Calculated properties

Task: estimate the HSEsol result for orthorhombic CaMg7Te16O40 (space group P222, orthorhombic).
Answer: magnetic moment 0.00 Bohr magnetons per atom

Task: estimate the r2SCAN+rVV10 result for tetragonal Fe2CrO4F2 (space group P42/mnm, tetragonal) (remark: the magnetic order is undecided).
Answer: magnetic moment 0.00 Bohr magnetons per atom

Task: estimate the r2SCAN meta-GGA result for Na3CoO4 (space group I-42m).
Answer: magnetic moment 0.00 Bohr magnetons per atom

Q: What does r2SCAN meta-GGA give for tetragonal YThFe4Ge2Si2 (space group P4/mmm, tetragonal) (remark: the magnetic order is undecided)?
A: The magnetic moment is 0.00 Bohr magnetons per atom.

Q: What does r2SCAN meta-GGA give for tetragonal YFe (space group I41/amd, tetragonal)?
A: The magnetic moment is 0.00 Bohr magnetons per atom.

Q: What does r2SCAN meta-GGA give for BaUO3 (space group Pm-3m)?
A: The magnetic moment is 0.40 Bohr magnetons per atom.

Q: What does DFT (PBE) give for perovskite LuGaO3 (space group Pnma)?
A: The magnetic moment is 0.00 Bohr magnetons per atom.

Q: What does r2SCAN meta-GGA give for tetragonal Ca(O2)2 (space group P4/mmm, tetragonal)?
A: The magnetic moment is 0.00 Bohr magnetons per atom.

Q: What does DFT (PBE) give for orthorhombic MgB2C2 (space group Pbcn, orthorhombic)?
A: The magnetic moment is 0.00 Bohr magnetons per atom.

Q: What does r2SCAN+rVV10 give for HfSe2S3 (space group Cmcm)?
A: The magnetic moment is 0.00 Bohr magnetons per atom.

Task: estimate the LAK result for tetragonal BaZn2P2 (space group I4/mmm, tetragonal).
Answer: magnetic moment 0.00 Bohr magnetons per atom

Task: estimate the r2SCAN+rVV10 result for LiPdRhI6 (space group Fdd2).
Answer: magnetic moment 0.00 Bohr magnetons per atom

Q: What does HSE06 hybrid DFT give for rhombohedral LiCuO2 (space group R-3m, rhombohedral)?
A: The magnetic moment is 0.00 Bohr magnetons per atom.

Q: What does r2SCAN meta-GGA give for tetragonal LaPtAl (space group P4/nmm, tetragonal)?
A: The magnetic moment is 0.00 Bohr magnetons per atom.

Task: estimate the r2SCAN+rVV10 result for monoclinic NaTiF5 (space group P21/m, monoclinic).
Answer: magnetic moment 0.00 Bohr magnetons per atom

Q: What does r2SCAN meta-GGA give for orthorhombic ZnAl2GeN4 (space group Cmc21, orthorhombic)?
A: The magnetic moment is 0.00 Bohr magnetons per atom.

Q: What does r2SCAN meta-GGA give for cubic NaIrSe2 (space group Fd-3m, cubic)?
A: The magnetic moment is 0.00 Bohr magnetons per atom.

Task: estimate the r2SCAN meta-GGA result for Ba2AlRuO6 (space group P4/mmm).
Answer: magnetic moment 0.00 Bohr magnetons per atom

Task: estimate the HSEsol result for K2HgSnAs2 (space group Ibam).
Answer: magnetic moment 0.00 Bohr magnetons per atom

In experiments on Co2FeSi (Fm-3m), the saturation moment per atom is 1.5 μB (Heusler L2_1, low temperature magnetometry).
Task: estimate the DFT (PBE) result for Heusler Co2FeSi.
Answer: magnetic moment 1.37 Bohr magnetons per atom

Q: What does r2SCAN+D4 give for monoclinic GeP?
A: The magnetic moment is 0.00 Bohr magnetons per atom.

Task: estimate the r2SCAN+U result for cubic Rb2CuCrCl6 (space group Fm-3m, cubic).
Answer: magnetic moment 0.00 Bohr magnetons per atom

Task: estimate the r2SCAN meta-GGA result for NiRhIn2 (space group Fm-3m).
Answer: magnetic moment 0.00 Bohr magnetons per atom

Q: What does r2SCAN+U give for triclinic CoCr5O9 (space group P-1, triclinic)?
A: The magnetic moment is 0.00 Bohr magnetons per atom.